Task: estimate the rVV10 result for In3P2Sb in Cm (remark: doubtful: it includes the strain energy of another functional's geometry).
Answer: E_form -0.11 eV atom⁻¹

Q: What does r²SCAN+rVV10 give for C6Nb2TaVW2 in Amm2?
A: The volume per atom is 10.5 Å^3/atom.

Task: estimate the HSE06 result for Cd2CuGaSe4 in I-4 (under biaxial strain of -3.6% in the (110) plane).
Answer: calculated band-gap energy 1.17 eV

Q: What does r2SCAN give for MgPb4S3Se2 in I4mm?
A: The D_calc is 6.970 g cm⁻³, the average nearest-neighbor distance ⟨d_NN⟩ is 2.771 Å, the length of lattice vector a is 4.215 Å, the c-axis length is 29.69 Å and the average Mg-site bond length (6 nearest neighbors) is 2.863 Å.

Task: estimate the HSE06 result for roquesite (CuInS2) (under biaxial strain of -3% in the (001) plane).
Answer: calculated band-gap energy 1.19 eV
When unstrained CuInS2 (chalcopyrite, I-42d) is measured, the band gap is 1.43 eV.

Q: What does r2SCAN give for AsGa2In5Sb6 in R3m (remark: without LO-TO splitting)?
A: The top zone-centre optical mode is 238 1/cm.

Q: What does HSE06 give for GaV in P2_1/m?
A: The calculated band-gap energy is 0.00 eV.
Experimentally, GaV (phase not stated) has a band gap of 0 eV (a metal, no gap).

Task: estimate the r2SCAN result for MoPt3 in Pmmn (under biaxial strain of -1.6% in the (100) plane).
Answer: longest Pt–X distance (X = first-shell neighbor) 2.823 Å and ε_zz (z normal to the (100) plane) 1.328 %

Q: What does bond-order (force field) give for ZnTe in F-43m?
A: The volume per atom is 27.4 Å^3/atom.
Experiment gives it a volume of 28.08 Å³/atom (diffraction).

Q: What does PBEsol give for Bi4CdGe2Zn in I-4 (under biaxial strain of -1.5% in the (001) plane)?
A: The average DOS within approximately ±0.2 eV of the Fermi level is 0.133 states/eV per atom, the E_strained − E_unstrained is 2.183 meV/atom and the avg. in-plane stress (+ = tension) is -0.698 GPa.

Task: estimate the PBEsol result for PbSeTe4Zn4 in R3m.
Answer: E_form -0.35 eV atom⁻¹

Q: What does AM05 give for CdF6Hf in Fm-3m?
A: The calculated smallest direct gap is 6.148 eV.

Task: estimate the HISS result for Al2GaB2P5 in Cm.
Answer: Vickers hardness predicted by an empirical model 12.51 GPa, longitudinal wave velocity of the polycrystalline aggregate 8.633 km/s, speed of sound (shear waves, polycrystal) 5.212 km/s and elastic Debye temperature θ_D 676.0 K

Task: estimate the PBEsol result for Pt3Rh in Pm-3m (2 GPa).
Answer: volume per atom 14.5 Å^3/atom

Task: estimate the r2SCAN result for MnHfF6 in Fm-3m.
Answer: volume per atom 17.3 Å^3/atom

Task: estimate the rVV10 result for GeInS3 in C2/m.
Answer: electron effective mass 0.30 mₑ